MS-PBEl predicts that the (110) surface of ZrAg2In (P4mm) (4.5 Å film) has a workfunction of 4.03 eV.

r²SCAN gives BeHg<sub>2</sub>Te<sub>3</sub> (#156) a unit-cell edge length a of 4.423 Å and a cell length c of 22.04 Å.

SCAN+rVV10 gives the (100) face of SrSnS<sub>2</sub>F (#129) (thickness t = 3.9 Å) a calculated electronic band gap of 0.00 eV.

GGA-PBEsol predicts that BaNiSb (#198) has a Poisson's ratio (Voigt–Reuss–Hill average) of 0.349, a polycrystalline P-wave velocity of 3.573 km s⁻¹, a polycrystalline shear wave velocity of 1.720 km s⁻¹ and a Debye temperature derived from elastic moduli of 193.2 K.

HSE06+D3(BJ) predicts that a sheet of HfPt4S4Se6 (C2/m) (1 layer) has an ionization energy of 6.21 eV.

rVV10 gives ZrTe<sub>2</sub> (#12) a D(E) averaged from about 0.4 eV below to about 0.4 eV above E<sub>F</sub> of 0.332 states/eV per atom.

HSEsol predicts that Ga replacing In in Ag<sub>3</sub>In (#139) (20% Ga substitution) (remark: doubtful: the k-mesh, or the interpolation on it, may be too coarse) has a D(E) averaged from about 0.4 eV below to about 0.4 eV above E<sub>F</sub> of 0.241 states/eV per atom.

GGA-PBEsol predicts that SiGe35C4 (R3m) has a D(E) averaged from about 0.4 eV below to about 0.4 eV above E<sub>F</sub> of 0.098 states/eV per atom.

MS-PBEl gives Au substituting for Ag in K3Ag2F7 (Ccce) (1 in 4) a D(E) averaged from about 0.4 eV below to about 0.4 eV above E<sub>F</sub> of 0.236 states/eV per atom.

GGA-PBEsol predicts that a neutral Br antisite on the Sb site in La<sub>5</sub>Sb<sub>3</sub>Br (#193) (periodic cell with 36 atoms) has a D(E) averaged from about 0.4 eV below to about 0.4 eV above E<sub>F</sub> of 0.759 states/eV per atom.

r²SCAN+rVV10 predicts that Mn substituting for Hf in cotunnite HfO2 (Pnma) (1 in 8) (remark: doubtful: differences from other cells or methods may come from unequal k-meshes, smearings or other settings) has a maximum local spin moment of 2.696 μ_B.

r²SCAN gives the (10-10) surface of EuHgPb (P63mc) (4.3 Å film) (remark: doubtful: the average over energy may be far from the value at the Fermi level itself, and can even change the other way) a D(E) averaged from about 0.2 eV below to about 0.2 eV above E<sub>F</sub> of 0.754 states/eV per atom and a spin polarization near the Fermi level of 43.15 %.

HSE gives a neutral Se antisite on the Ge site (site 2 of 3) in Ge<sub>3</sub>Sb<sub>2</sub>Se<sub>2</sub>Te<sub>4</sub> (#8) (pure-element reservoirs, 33-atom supercell) (remark: doubtful: it includes the strain energy of another functional's geometry) a formation energy E<sub>f</sub> of 1.25 eV.

MACE-MPA-0 (machine-learned potential) gives Cd<sub>2</sub>In<sub>2</sub>O<sub>5</sub> (#160) a volume per atom of 15.3 A^3/atom.

HSE06+D3(BJ) gives Cl replacing Se (next to 1 Ti and 2 Zr) in ordered Zr<sub>0.5</sub>Ti<sub>0.5</sub>Se<sub>2</sub> (#10) (site fraction 1/16) (remark: doubtful: it includes the strain energy of another functional's geometry) a substitution energy E<sub>sub</sub> of -0.61 eV.

r²SCAN+SOC gives Ag replacing Zn (next to 4 Ca and 4 La) in CaLa<sub>2</sub>Zn<sub>3</sub> (#123) (site fraction 1/12) (remark: doubtful: it includes the strain energy of another functional's geometry) a substitution energy E<sub>sub</sub> of -0.04 eV.

r²SCAN predicts that ordered Mo<sub>0.5</sub>W<sub>1.5</sub>O<sub>3</sub> (#146) has a formation enthalpy of -1.73 eV/atom.

PET-OMat-S+D3(BJ) (machine-learned potential) gives a neutral S-site vacancy (site 3 of 3) in GaS (#12) (S-rich limit, 36-atom supercell) a formation energy E<sub>f</sub> of 2.82 eV.

r²SCAN gives P replacing N (site 6 of 7) in Nb<sub>2</sub>Mo<sub>6</sub>CN<sub>7</sub> (#156) (3.57% P substitution) a ⟨d<sub>NN</sub>⟩ (dopant site, 6-fold coordination) of 2.350 Å.

GGA-PBEsol gives a neutral Ca-site vacancy in CaSc<sub>2</sub>Pd<sub>2</sub> (#127) (periodic cell with 30 atoms) a D(E) averaged from about 0.4 eV below to about 0.4 eV above E<sub>F</sub> of 0.832 states/eV per atom.

MACE-MPA-0 (machine-learned potential) gives Cr substituting for Pd in PdIn (Pm-3m) (1 in 16) a substitution energy E<sub>sub</sub> of 1.69 eV.

HISS gives Ag<sub>4</sub>Sn (#87) a volume per atom of 18.7 A^3/atom.

r²SCAN predicts that K<sub>2</sub>NaFeO<sub>3</sub> (#67) has a maximum local spin moment of 3.659 μ_B.

In experiments on the (001) surface of TiO2 (P42/mnm), the ionisation energy is 7.36 eV (single crystal, (001) face, photoelectron spectroscopy). LDA predicts that the (001) surface of rutile TiO2 (P42/mnm) (4.4 Å film) has an ionization energy of 5.39 eV.